Simulation summary

hexagonal BaHgSn in No. 194
functional: r2SCAN
mean atomic volume: 34 Å^3/atom
experimental value: volume 33.17 Å³/atom (diffraction)